DFT results

## rock salt calcium telluride(110) surface (space group Fm-3m), 4.5 Å film
LAK results
remark: doubtful: it includes the strain energy of another functional's geometry
surface energy: 0.5 J/m2

## PdNiSi2 (space group Pmn21), (100) surface, 6.8 Å film
DFT-PBEsol results
surface energy: 1.8 J/m2

## cubic CrReO4 (space group P-43m)
DFT-r2SCAN results
longitudinal speed of sound in a polycrystal: 4.243 km/s
transverse speed of sound in a polycrystal: 1.584 km/s
elastic Debye temperature: 222.3 K

## monoclinic AlGa4AsSb4 (space group Cm)
DFT-r2SCAN results
mean electron mass: 0.04 m_e

## NbMoSe4 (space group Pmma), S substituting for Se (next to 1 Mo and 2 Nb), 1 in 16
r²SCAN+D3(BJ) results
remark: doubtful: the cells may differ in a second way, such as a distortion that only some of them made, so their differences needn't come from the stated change
lattice constant a: 12.83 Å
lattice constant b: 3.375 Å
lattice constant c: 5.847 Å
mean distance from the doped site to its 3 nearest neighbours: 2.424 Å
change in volume per atom: -0.717 %

## rhombohedral Sr2NI (strontium nitride iodide) (space group R-3m), (11-20) surface plane, 4.0 Å film
DFT-PBEsol results
mean distance to the nearest neighbour: 2.614 Å
distance between the film's outermost nuclei: 2.826 Å
shortest distance between two atoms: 2.357 Å

## rhombohedral BiFeO3 (space group R3c), neutral Fe-on-Bi antisite, 30-atom cell
DFT (LDA) results
net spin moment of the cell: 5 μB
largest spin moment on one atom: 4.029 μB

## hexagonal MoSeTe (space group P63mc), ultrathin sheet, 2 layers
optB88-vdW results
calculated band gap: 0.7 eV

## monoclinic CoNiSi4(001) surface (space group C2/m), 19.3 Å film
DFT-r2SCAN results
remark: doubtful: it includes the strain energy of another functional's geometry
surface energy: 2.0 J/m2

## rhombohedral Sn2CGe(11-20) surface (space group R3m), 6.0 Å film
DFT-PBEsol results
electron affinity: 4.2 eV

## tetragonal BaIn4 (space group I4/mmm)
DFT-PBEsol results
volume: 29 Å³/atom

## 2H-gallium(III) arsenide, Pb atom occupying a Ga lattice site, 1 in 24
DFT-r2SCAN results
remark: doubtful: it includes the strain energy of another functional's geometry
substitution energy: 1.9 eV

## wurtzite ZnSe (space group P63mc), neutral H interstitial, 36-atom cell
HSE06@PBE results
calculated gap between filled and empty levels: 1.276 eV
net spin moment of the cell: 1 μB
largest spin moment on one atom: 0.153 μB

## CoPdNi4Si12 (space group Cmmm)
LAK results
remark: doubtful: it includes the strain energy of another functional's geometry
energy of formation: -0.1 eV/atom

## NbSe2 (niobium diselenide), neutral Se-site vacancy in a sheet, 36-atom cell
DFT-PBE results
work function: 5.4 eV

## fcc palladium(110) surface, 7.0 Å film
DFT-PBE results
work function: 4.8 eV
experiment: work function = 5.13 eV ((110) face, Experiment quoted from Yagi et al.)

## SnGe2O6 (space group C2)
DFT-PBEsol results
remark: doubtful
hole mass (harmonic mean over directions): 5.197 m_e

## rhombohedral GaAlO3 (space group R-3), Pb atom occupying a Ga lattice site, 1 in 8
AM05 results
remark: doubtful: it includes the strain energy of another functional's geometry
substitution energy: 4.7 eV

## orthorhombic In2Sb2Se3Te3 (space group Imm2)
rSCAN results
remark: doubtful: it includes the strain energy of another functional's geometry
energy of formation: -0.2 eV/atom

## CdZn2O3 (space group Imm2), (010) surface, 15.0 Å film
DFT-PBEsol results
ionization energy: 6.1 eV

## monoclinic Nb2W2SSe7 (space group Pm)
r²SCAN+D3(BJ) results
mean distance from Nb to its 6 nearest neighbours: 2.575 Å

## orthorhombic GaAlSb2 (space group Pmc21)
DFT-PBE results
calculated smallest direct gap: 0.545 eV

## orthorhombic PtNiZn2(110) surface (space group Pmmm), 10.7 Å film
DFT-PBEsol results
mean distance to the nearest neighbour: 2.514 Å
distance between the film's outermost nuclei: 8.756 Å
shortest distance between two atoms: 2.428 Å

## rhombohedral InSbTe3 (space group R3m), ultrathin sheet, 1 layer
PBEsol+D3(BJ) results
remark: doubtful
electron affinity: 4.6 eV